First-principles data

compound, space group, case, functional, mean atomic volume [Å³/atom], lab value
silver diphosphide, "P21/c, No. 14", (001) in-plane biaxial strain of +2%, GGA-PBEsol, 19, unstrained AgP2 (P21/c): volume = 18.76 Å³/atom (diffraction)
Li2PbSiO4, Pmmm, -, PBE+D3, 11, -
lead indium niobate, "P4/mmm, No. 123", -, LDA, 13, -
TiNb2TaO8, Pm, -0.8% biaxial strain in the (010) plane, r²SCAN, 11, -